{"compound": "C1b SnMnAu", "experiment": "ordered moment 3.8 μB (for Mn)", "method": "DFT-LDA", "density of states within about 0.4 eV of the Fermi level [states/eV per atom]": 0.284, "spin polarisation near the Fermi level [%]": 38.41, "largest spin moment on one atom [μB]": 3.844}